When GeSe (Pnma) is measured, the electron affinity is 4.27 eV (ionisation energy less the band gap). At the LDA level, a 2D sheet of α-germanium selenide (thickness of 5 layers) shows an electron affinity (EA) of 4.20 eV.

Experimentally, CdSe (hexagonal, P63mc) has an electron affinity of 4.95 eV. At the PBE level, the (11-20) surface plane of hexagonal CdSe (cadmium selenide) [P63/mmc] (film thickness 10.2 Å) shows an electron affinity (EA) of 4.83 eV.

At the PW91 level, the (0 1 0) orthorhombic Al3PAs2 surface [Imm2] (film thickness 18.0 Å) shows an electron affinity (EA) of 4.46 eV.

According to WC, a 2D sheet of InGaSeTe (remark: doubtful) has an electron affinity (EA) of 4.50 eV.